With hybrid DFT (HSE06), we obtain for Na₃NpF₈ (space group I4/mmm, no. 139) a theoretical smallest direct band-gap energy Eg,dir of 3.37 eV. With GW (G₀W₀@HSE06), we obtain for Cu2HgGeSe2S2 (space group C2) a theoretical smallest direct band-gap energy Eg,dir of 0.96 eV. When Fe2GeO4 (Fd-3m) is measured, the optical gap is 2.3 eV (spinel, single crystal, approximate, optical absorption edge). Calculations on Fe₂GeO₄ (iron orthogermanate) (space group Fd-3m, no. 227) (lattice parameters and atomic positions from r2SCAN+U) with LC-ωPBE yield a theoretical smallest direct band-gap energy Eg,dir of 7.98 eV. With hybrid DFT (HSE06), we obtain for MgVO3 (space group P-1) a theoretical smallest direct band-gap energy Eg,dir of 3.04 eV. With GW (G₀W₀@r2SCAN), we obtain for BaZnPF (space group P4/nmm, no. 129) a theoretical smallest direct band-gap energy Eg,dir of 1.59 eV. Calculations on Ag3VO4 (space group C2/c) (on the r2SCAN structure) with evGW0 yield a theoretical smallest direct band-gap energy Eg,dir of 2.85 eV. Calculations on orthorhombic indium vanadate (using the r²SCAN-relaxed structure) with G₀W₀@r2SCAN yield a theoretical smallest direct band-gap energy Eg,dir of 5.18 eV. Experimentally, LaOI (P4/nmm) has an optical gap of 4.82 eV (powder, diffuse reflectance edge) and a band gap of 4.82 eV (powder, diffuse reflectance). Calculations on LaOI (lanthanum oxyiodide) (space group P4/nmm, no. 129) with GW (G₀W₀@r2SCAN) yield a theoretical smallest direct band-gap energy Eg,dir of 5.56 eV, a theoretical energy gap including spin-orbit interaction of 5.24 eV and a theoretical direct band gap with SOC of 5.24 eV.